| compound | symmetry | system | expt. | theory | result |
|---|---|---|---|---|---|
| FeCoSi | P-3m1 | - | - | DFT (PBE) | unit cell dimension a 3.945 Å; unit-cell edge length c 4.867 Å; density ρ 7.231 g/cc; average nearest-neighbor distance 2.400 Å; min. Si–1NN distance 2.383 Å; distance from silicon to the furthest atom in its first coordination sphere 2.877 Å |
| CuFeC2O6 | R-3 | -1.5% biaxial strain in the (0001) plane | - | DFT (PBE) | unit cell dimension a 4.644 Å; unit-cell edge length c 15.58 Å; density ρ 4.099 g/cc; average nearest-neighbor distance 1.461 Å; min. Fe–1NN distance 2.076 Å; distance from iron to the furthest atom in its first coordination sphere 2.076 Å |
| RbPbI2Br | Pmmm, no. 47 | - | - | DFT-LDA | unit cell dimension a 4.362 Å; lattice parameter b 5.672 Å; unit-cell edge length c 8.205 Å; density ρ 5.124 g/cc; average nearest-neighbor distance 3.204 Å; min. Rb–1NN distance 4.006 Å |
| WTiO4 | Cmmm, no. 65 | - | - | DFT (PBE) | unit cell dimension a 6.686 Å; lattice parameter b 6.925 Å; unit-cell edge length c 2.875 Å; density ρ 7.377 g/cc; average nearest-neighbor distance 1.992 Å |
| Ge3Si3N8 | R3, no. 146 | - | - | DFT (PBE) | unit cell dimension a 9.440 Å; unit-cell edge length c 5.796 Å; density ρ 4.613 g/cc; average nearest-neighbor distance 1.774 Å |
| Lu6AuHg | Pm-3, no. 200 | - | - | DFT (PBE) | unit cell dimension a 5.888 Å; density ρ 11.77 g/cc; average nearest-neighbor distance 3.021 Å |
| FeNbS4 | P2/m, no. 10 | - | - | rev-vdW-DF2 | unit cell dimension a 5.496 Å; lattice parameter b 3.323 Å; unit-cell edge length c 5.739 Å; density ρ 4.389 g/cc; average nearest-neighbor distance 2.329 Å; conventional unit-cell parameter β 91.38 degrees |
| AlGa3N2Sb2 | Cm, no. 8 | under 1.5 GPa | - | DFT (PBEsol) | unit cell dimension a 11.83 Å; lattice parameter b 3.073 Å; unit-cell edge length c 8.782 Å; density ρ 6.089 g/cc; average nearest-neighbor distance 2.136 Å; min. Al–1NN distance 1.925 Å |
| MoReS4 | - | two-dimensional crystal | - | DFT (PBE) | unit cell dimension a 3.143 Å; lattice parameter b 5.562 Å; average nearest-neighbor distance 2.397 Å; vertical distance between the top and bottom atoms 3.267 Å |
| Pb5SnSe6 | P2/m | -0.8% biaxial strain in the (010) plane | - | r2SCAN meta-GGA | unit cell dimension a 7.485 Å; lattice parameter b 4.371 Å; unit-cell edge length c 10.59 Å; density ρ 7.809 g/cc; average nearest-neighbor distance 3.042 Å; min. Sn–1NN distance 3.011 Å |
| Sc2BiAlO6 | R3 | -1% uniaxial strain along [0001] | - | DFT (PBEsol) | unit cell dimension a 5.352 Å; unit-cell edge length c 14.18 Å; density ρ 5.976 g/cc; average nearest-neighbor distance 2.002 Å; min. Al–1NN distance 1.936 Å; distance from aluminum to the furthest atom in its first coordination sphere 1.976 Å |
| Ti2GeSi3 | C2 | - | - | r2SCAN meta-GGA | unit cell dimension a 4.843 Å; lattice parameter b 8.338 Å; unit-cell edge length c 4.928 Å; density ρ 4.839 g/cc; average nearest-neighbor distance 2.553 Å; conventional unit-cell parameter β 119.4 degrees |
| BaSrTi2O6 | P4/mmm, no. 123 | - | - | DFT (PBEsol) | unit cell dimension a 3.941 Å; unit-cell edge length c 7.878 Å; density ρ 5.653 g/cc; average nearest-neighbor distance 2.122 Å |
| NaYbSe2 | R-3m, no. 166 | - | a = 4.054, c = 20.746 Å (phase I, rhombohedral, hexagonal axes, powder, synchrotron XRD) | DFT (PBE) | unit cell dimension a 4.079 Å; unit-cell edge length c 20.99 Å; density ρ 5.833 g/cc; average nearest-neighbor distance 2.886 Å; min. Yb–1NN distance 2.836 Å; distance from ytterbium to the furthest atom in its first coordination sphere 2.836 Å |
| MnFe2Ni5 | C222, no. 21 | under biaxial strain of +1% in the (001) plane | - | DFT (PBEsol) | unit cell dimension a 4.972 Å; lattice parameter b 7.195 Å; unit-cell edge length c 4.925 Å; density ρ 8.674 g/cc; average nearest-neighbor distance 2.444 Å; min. Mn–1NN distance 2.462 Å |
| W4MoN5 | Cm, no. 8 | ε_[100] = +2%, uniaxial | - | DFT (PBE) | unit cell dimension a 12.86 Å; lattice parameter b 2.861 Å; unit-cell edge length c 5.703 Å; density ρ 14.36 g/cc; average nearest-neighbor distance 2.172 Å; min. W–1NN distance 2.143 Å |
| Ca3SiGe5 | R3, no. 146 | under biaxial strain of -1.6% in the (0001) plane | - | DFT (PBE) | unit cell dimension a 6.872 Å; unit-cell edge length c 15.17 Å; density ρ 4.107 g/cc; average nearest-neighbor distance 2.672 Å; min. Ge–1NN distance 2.465 Å; distance from germanium to the furthest atom in its first coordination sphere 2.543 Å |
| SrCaNi5Zn5 | Cmm2, no. 35 | ε_[100] = +3%, uniaxial | - | DFT (PBE) | unit cell dimension a 5.479 Å; lattice parameter b 9.014 Å; unit-cell edge length c 7.897 Å; density ρ 6.370 g/cc; average nearest-neighbor distance 2.572 Å; min. Zn–1NN distance 2.455 Å |
| W3MoSe8 | Imm2, no. 44 | under biaxial strain of -2.25% in the (010) plane | - | PBE+D3(BJ) | unit cell dimension a 3.207 Å; lattice parameter b 25.77 Å; unit-cell edge length c 5.554 Å; density ρ 9.255 g/cc; average nearest-neighbor distance 2.521 Å; min. Se–1NN distance 2.516 Å |
| 24R-SiC | - | under 8 GPa | SiC (27R, R3m) at ambient pressure: a = 3.08, c = 68 Å; SiC (4H, P63mc) at ambient pressure: density 3.21 g/cm³ | DFT (PBE) | unit cell dimension a 3.059 Å; unit-cell edge length c 60.02 Å; density ρ 3.285 g/cc; average nearest-neighbor distance 1.873 Å; min. Si–1NN distance 1.872 Å; distance from silicon to the furthest atom in its first coordination sphere 1.880 Å |
| PbGeF2I2 | R-3m, no. 166 | - | - | rev-vdW-DF2 | unit cell dimension a 4.012 Å; unit-cell edge length c 33.15 Å; density ρ 6.163 g/cc; average nearest-neighbor distance 2.800 Å |
| MnPd2 | Pnma, no. 62 | - | - | DFT (PBEsol) | unit cell dimension a 5.401 Å; lattice parameter b 3.927 Å; unit-cell edge length c 8.040 Å; density ρ 10.43 g/cc; average nearest-neighbor distance 2.654 Å; min. Pd–1NN distance 2.646 Å |
| Zr6CN3 | R3, no. 146 | - | - | r2SCAN meta-GGA | unit cell dimension a 5.675 Å; unit-cell edge length c 15.83 Å; density ρ 6.785 g/cc; average nearest-neighbor distance 2.274 Å; min. Zr–1NN distance 2.270 Å; distance from zirconium to the furthest atom in its first coordination sphere 2.329 Å |
| Pb2SSe | R-3m, no. 166 | - | - | DFT (PBE) | unit cell dimension a 4.321 Å; unit-cell edge length c 21.17 Å; density ρ 7.646 g/cc; average nearest-neighbor distance 3.037 Å |